Ge2SiC (P-4m2), neutral C-on-Si antisite, 32-atom cell / PBE / near-Fermi-level density of states (DOS, window half-width ≈ 0.4 eV) 0.052 states/eV per atom
L12 TaCo3 (Pm-3m), neutral Ta vacancy, 32-atom cell, Co-rich / PBEsol / E_f 3.61 eV
Ga2AlP2As (Cm, no. 8) / HSE06 / calculated VBM–CBM gap 2.14 eV
NaPtInPb (F-43m, no. 216), (110) slab, slab thickness = 9.7 Å / PBE / near-Fermi-level density of states (DOS, window half-width ≈ 0.2 eV) 0.318 states/eV per atom
InAlNSb (R3m, no. 160), (11-20) slab, slab thickness = 5.9 Å / PBE+D3(BJ) (remark: doubtful: it includes the strain energy of another functional's geometry) / surface energy σ 0.67 J/m^2
laurite (RuS2), (001) slab, slab thickness = 8.4 Å / HSE06 / calculated lowest direct bandgap 1.962 eV; vs measured: bulk RuS2 (Pa-3): smallest direct gap 1.85 eV
In3Ga2P4As (Cm, no. 8) / HSE06@PBE / calculated maximum gap around the Fermi energy 1.210 eV / calculated E_LUMO − E_HOMO 1.210 eV
Ga2AlAs3 (I-4m2, no. 119), Ge_Al defect, 1 in every 5 substituted / r²SCAN (remark: doubtful: it includes the strain energy of another functional's geometry) / substitution energy E_sub 2.20 eV
AlIn4GaSe6, two-dimensional (2D) nanosheet / PBE / mean nearest-neighbour distance 2.537 angstrom / vertical height h between the lowest and highest atoms 5.211 angstrom / a 6.884 angstrom / average nearest-neighbor distance around Ga (CN = 4) 2.531 angstrom / average nearest-neighbor distance around In (CN = 4) 2.701 angstrom
HfC, (001)-oriented film, ca. 12 Å thick / PBEsol / near-Fermi-level density of states (DOS, window half-width ≈ 0.2 eV) 0.149 states/eV per atom
Bi3SbSeSTe4, two-dimensional (2D) nanosheet / r2SCAN+rVV10 (remark: doubtful) / ionisation energy 5.43 eV
Ti5Ge3 (P6_3/mcm, no. 193), neutral C_i defect, 32 atoms per supercell / PBE / near-Fermi-level density of states (DOS, window half-width ≈ 0.4 eV) 0.697 states/eV per atom
ScNbSi2 (Pmc21), neutral Si vacancy (next to 3 Nb, 4 Sc and 2 Si), 32-atom cell / PBE / average outward movement of the atoms coordinating the defect site -0.030 angstrom / maximum change in position of a host atom 0.155 angstrom
Sn3SiO8 (Cmmm, no. 65) / rigid-ion Morse (force field) / V/N 11.0 Å³/atom
ZrS2 (Pca21), (100) surface, 6.4 Å film / optB88-vdW (remark: doubtful: it includes the strain energy of another functional's geometry) / surface energy σ 1.15 J/m^2
SrGaAl (P-6m2, no. 187) / LDA / near-Fermi-level density of states (DOS, window half-width ≈ 0.2 eV) 0.524 states/eV per atom / ⟨v_F⟩ 4.717 10⁵ m/s
WMoP2As2 (Cm), neutral Mo vacancy, 36-atom cell, from the pure elements / PBEsol / E_f 2.77 eV
IrCoAl2 (Fm-3m, no. 225) / r²SCAN / near-Fermi-level density of states (DOS, window half-width ≈ 0.2 eV) 0.358 states/eV per atom / ⟨v_F⟩ 3.427 10⁵ m/s
akimotoite (MgSiO3) / PBE / V/N 9.0 Å³/atom; vs measured: volume 8.75 Å³/atom (diffraction)
K2CdSiSe4 (I-4, no. 82), Bi_Cd defect, 1 in every 4 substituted / r²SCAN / total magnetization of the cell 1 Bohr magnetons / maximum site-projected spin moment 0.289 Bohr magnetons
Hf3Ge2 (P4/mbm, no. 127), neutral Hf_i defect, 40 atoms per supercell / r²SCAN / near-Fermi-level density of states (DOS, window half-width ≈ 0.4 eV) 0.467 states/eV per atom
CrB-type CaSi, (001) slab, slab thickness = 9.7 Å / PBEsol (remark: doubtful) / near-Fermi-level density of states (DOS, window half-width ≈ 0.2 eV) 0.250 states/eV per atom
CdMnZnTe3 (Imm2) / PW91+U / net magnetization 0.83 μ_B/atom
GeSi3 (C2) / LAK / near-Fermi-level density of states (DOS, window half-width ≈ 0.4 eV) 0.041 states/eV per atom